## intermetallic MoIr2Co (space group No. 40), [100] axis strained uniaxially by +3%
r2SCAN meta-GGA results
volume: 13.9 Å³/atom

## Cu4ZnCdAl2Te8 (space group No. 38)
SevenNet-0 (machine-learned potential) results
volume: 28.7 Å³/atom

## intermetallic FeCo2Ni9 (space group No. 123)
optPBE-vdW results
volume: 11.0 Å³/atom

## CmPt2 (space group No. 227), at a pressure of 12 GPa
DFT-LDA results
volume: 17.1 Å³/atom

## ScPd2Ga4 (space group R-3m), +2% uniaxial strain along [11-20]
HSE06 hybrid DFT results
volume: 16.9 Å³/atom

## C2ZnN2S2 (space group No. 12), at a pressure of 0.5 GPa
HSE06+D3 results
volume: 16.8 Å³/atom

## ZrPd2Cu (space group I4/mmm), -3% biaxial strain in the (110) plane
DFT (PBEsol) results
volume: 14.7 Å³/atom

## TiRuSi (space group Pnma), -3% biaxial strain in the (001) plane
CHGNet 0.3.0 (machine-learned potential) results
volume: 14.4 Å³/atom
measured: unstrained TiRuSi (Ima2): volume = 14.16 Å³/atom (diffraction)

## iron trigallide (FeGa3) (space group No. 136)
PET-OMat-S (machine-learned potential) results
volume: 16.1 Å³/atom
measured: volume = 16.07 Å³/atom (diffraction)

## tin platinum oxide (SnPtO4) (space group No. 65), (100) biaxial strain, ε = -0.75%
DFT (PBEsol) results
volume: 11.3 Å³/atom

## BeCd3S2Se2 (space group No. 160)
PET-MAD-S 1.6+D3(BJ) (machine-learned potential) results
volume: 23.7 Å³/atom

## SrCdSCl2 (space group No. 10)
rev-vdW-DF2 results
volume: 26.2 Å³/atom

## strontium silicofluoride (SrSiF6) (space group No. 148)
optPBE-vdW results
volume: 13.8 Å³/atom

## face-centered cubic palladium, (111) biaxial strain, ε = -0.75%
LAK results
volume: 16.3 Å³/atom
measured: unstrained Pd (Fm-3m): volume = 14.71 Å³/atom (diffraction)

## cobalt distannide (CoSn2) (space group No. 70)
DFT (PBEsol) results
volume: 17.9 Å³/atom
measured: CoSn2 (I4/mcm): volume = 18.42 Å³/atom (diffraction)

## magnesium gold cobalt carbide (MgAu2CoC) (space group No. 123)
HSE06 hybrid DFT results
volume: 14.7 Å³/atom